{"formula": "YRhGe3", "sg": "I4mm, tetragonal", "xc": "DFT-r2SCAN", "average volume per atom [Å³ per atom]": 18.9}
{"formula": "TiMo7", "sg": "P4/mmm, tetragonal", "xc": "EAM (force field)", "average volume per atom [Å³ per atom]": 15.8}
{"formula": "HfPb2GeO8", "sg": "Cmm2, orthorhombic", "xc": "DFT-r2SCAN", "average volume per atom [Å³ per atom]": 12.4}
{"formula": "In2MnZnF6", "sg": "Fm-3m, cubic", "case": "-1% biaxial strain in the (110) plane", "xc": "DFT-HSE06", "average volume per atom [Å³ per atom]": 14.8}
{"formula": "V2TiO5", "sg": "Cmcm, orthorhombic", "xc": "DFT-PBEsol", "average volume per atom [Å³ per atom]": 11.0}
{"formula": "LaY3Sb2Se2", "sg": "Pm", "case": "-0.5% biaxial strain in the (100) plane", "xc": "PET-OMAD-S (machine-learned potential)", "average volume per atom [Å³ per atom]": 26.8}
{"formula": "Ti3Hf", "sg": "P63/mmc, hexagonal", "xc": "DFT-HSE06", "average volume per atom [Å³ per atom]": 18.6}
{"formula": "Sn2Nb2O7", "sg": "C2/m", "xc": "MACE-MPA-0 (machine-learned potential)", "average volume per atom [Å³ per atom]": 15.0}
{"formula": "Ti4MoWAl6", "sg": "C2/m, monoclinic", "xc": "N12", "average volume per atom [Å³ per atom]": 15.5}
{"formula": "Ba2ZnWO6", "sg": "Fm-3m", "experiment": "volume 13.37 Å³/atom (diffraction)", "xc": "BLYP", "average volume per atom [Å³ per atom]": 14.5}
{"formula": "zinc-blende CdSe", "sg": "F-43m, cubic", "case": "-1.5% uniaxial strain along [110]", "experiment": "unstrained CdSe (P63mc): volume 28.05 Å³/atom (diffraction)", "xc": "DFT-HSE06", "average volume per atom [Å³ per atom]": 28.8}
{"formula": "MnP-type WP", "sg": "Pnma", "case": "+3% biaxial strain in the (001) plane", "experiment": "unstrained WP (Pnma): volume 14.39 Å³/atom (diffraction)", "xc": "DFT-PBEsol", "average volume per atom [Å³ per atom]": 14.8}
{"formula": "Mg2B3", "sg": "C2/m, monoclinic", "xc": "DFT-HSE06", "remark": "doubtful: it relaxed to a cell whose proportions differ from the given one's by over 8%", "average volume per atom [Å³ per atom]": 13.6}
{"formula": "HfThBr8", "sg": "I-4m2, tetragonal", "xc": "DFT-HSE06", "average volume per atom [Å³ per atom]": 30.4}
{"formula": "KSbTe2", "sg": "P4mm, tetragonal", "xc": "DFT-r2SCAN", "average volume per atom [Å³ per atom]": 39.5}
{"formula": "SrRhO6I", "sg": "P312, trigonal", "xc": "SevenNet-l3i5 (machine-learned potential)", "average volume per atom [Å³ per atom]": 14.6}
{"formula": "Mg2SnPb3As4", "sg": "Pm, monoclinic", "xc": "DFT-r2SCAN", "average volume per atom [Å³ per atom]": 26.3}
{"formula": "CaZr2TeO8", "sg": "Cmmm, orthorhombic", "case": "+3% biaxial strain in the (001) plane", "xc": "DFT-r2SCAN", "average volume per atom [Å³ per atom]": 13.4}
{"formula": "LaNi4Ga", "sg": "Cmmm, orthorhombic", "xc": "DFT (LDA)", "average volume per atom [Å³ per atom]": 13.8}
{"formula": "C40 TiSi2", "sg": "P6222", "experiment": "TiSi2 (Fddd): volume 14.14 Å³/atom (diffraction)", "xc": "optB88-vdW", "average volume per atom [Å³ per atom]": 14.4}
{"formula": "Ta3NbMo2", "sg": "P4/mmm, tetragonal", "xc": "MS-PBEl", "average volume per atom [Å³ per atom]": 16.9}
{"formula": "Sc4Au3In", "sg": "R-3m, rhombohedral", "case": "-2% biaxial strain in the (10-10) plane", "xc": "DFT-PBEsol", "average volume per atom [Å³ per atom]": 19.2}
{"formula": "NaGaGeO4", "sg": "I-4", "xc": "MACE-MPA-0 (machine-learned potential)", "average volume per atom [Å³ per atom]": 15.1}
{"formula": "Zr2Sn3S4Se6", "sg": "P3m1, trigonal", "xc": "r2SCAN+D3(BJ)", "average volume per atom [Å³ per atom]": 24.7}
{"formula": "AlB2-type HfB2", "experiment": "volume 9.90 Å³/atom (diffraction)", "xc": "rMS-RPBEl", "average volume per atom [Å³ per atom]": 9.9}
{"formula": "Ga3Ge", "sg": "Fm-3m, cubic", "xc": "DFT-PBEsol", "average volume per atom [Å³ per atom]": 18.2}
{"formula": "CSi3", "sg": "P-6m2, hexagonal", "xc": "SCAN+rVV10", "average volume per atom [Å³ per atom]": 14.7}
{"formula": "HgInPSe", "sg": "R3m, rhombohedral", "xc": "DFT-r2SCAN", "average volume per atom [Å³ per atom]": 27.4}
{"formula": "AgInSSe", "sg": "I212121, orthorhombic", "xc": "DFT-PBEsol", "average volume per atom [Å³ per atom]": 25.5}
{"formula": "Mg2CuGaTe4", "sg": "I-42m, tetragonal", "xc": "DFT (LDA)", "average volume per atom [Å³ per atom]": 29.0}
{"formula": "Li2HgSnSeTe3", "sg": "Cm, monoclinic", "xc": "DFT (LDA)", "average volume per atom [Å³ per atom]": 29.2}
{"formula": "Sr2CuO3", "sg": "Immm", "case": "-2% biaxial strain in the (010) plane", "experiment": "unstrained Sr2CuO3 (Immm): volume 14.54 Å³/atom (diffraction)", "xc": "PET-OMAD-S (machine-learned potential)", "average volume per atom [Å³ per atom]": 13.8}